Simulation summary

tetragonal YScZn6 in P4/mmm
functional: optB88-vdW
formation energy: -0.31 eV per atom

monoclinic calcium molybdenum oxide in P2/c
functional: DD-PBE0+SOC
calculated smallest direct gap: 5.197 eV
experiment: CaMoO4 (tetragonal scheelite, I41/a): band gap 4.5 eV (single crystal, optical absorption)